formula & space group & system & functional & remark & result & experiment \\
\hline
tetragonal Zr$_{2}$Ga & I4/mcm, no. 140 & - & vdW-DF2 & - & a 6.824 Å; c 5.580 Å & a = 6.708, c = 5.437 Å (diffraction) \\
orthorhombic Li$_{2}$GeO$_{3}$ & Cmc2$_{1}$, no. 36 & - & LDA & of the electrons alone, at long wavelengths & refractive index 1.76; birefringence δ 0.0418 & refractive index 1.73 (orthorhombic, at 589 nm, single value) \\
orthorhombic TmAu$_{3}$ & Pmmn, no. 59 & - & optB88-vdW & - & a 5.005 Å; b-axis lattice constant 6.129 Å; c 5.113 Å & a = 5.068, b = 6.03, c = 4.93 Å (diffraction, on the paper's own axes) \\
rhombohedral B$_{6}$P & R-3m, no. 166 & - & rVV10 & - & a 6.000 Å; c 11.860 Å & a = 5.992, c = 11.861 Å (rhombohedral, ceramic, hexagonal setting, powder X-ray diffraction) \\
K2SiO3 & P21/c & - & r²SCAN+D3 & - & enthalpy of formation -2.58 eV/atom & K2SiO3 (phase not stated): formation enthalpy -1548.1 kJ/mol (single crystal, 298.15 K, HF solution calorimetry) \\
cotunnite-type PbBr$_{2}$ & - & - & BEEF-vdW & - & V/N 40.4 A^3/atom & volume 30.34 Å³/atom (diffraction) \\
yttrium aluminum garnet (Y$_{3}$Al$_{5}$O$_{12}$) & - & geometry optimized with r2SCAN & PBEsol & on the structure from r²SCAN & high-frequency dielectric constant ε$_{∞}$ 3.67 & electronic permittivity 3.5 (garnet) \\
delafossite CuFeO$_{2}$ & - & - & rev-vdW-DF2 & without LO-TO splitting & highest Γ-point phonon frequency 668 1/cm & highest zone-centre phonon 692 cm⁻¹ (delafossite 3R rhombohedral, single crystal, 300 K, polarized micro-Raman) \\
Bi2I4O13 & P212121 & - & rVV10 & - & enthalpy of formation -0.73 eV/atom & - \\
rock-salt CaTe & - & - & r²SCAN-L & - & V/N 32.1 A^3/atom & volume 31.93 Å³/atom (diffraction) \\
rock-salt TiC & Fm-3m, no. 225 & - & rev-vdW-DF2 & - & V/N 10.1 A^3/atom & volume 10.13 Å³/atom (diffraction) \\
monoclinic BeAlSiO$_{4}$(OH) & P2$_{1}$/c, no. 14 & - & r²SCAN+D3 & - & calculated direct band gap 6.56 eV & - \\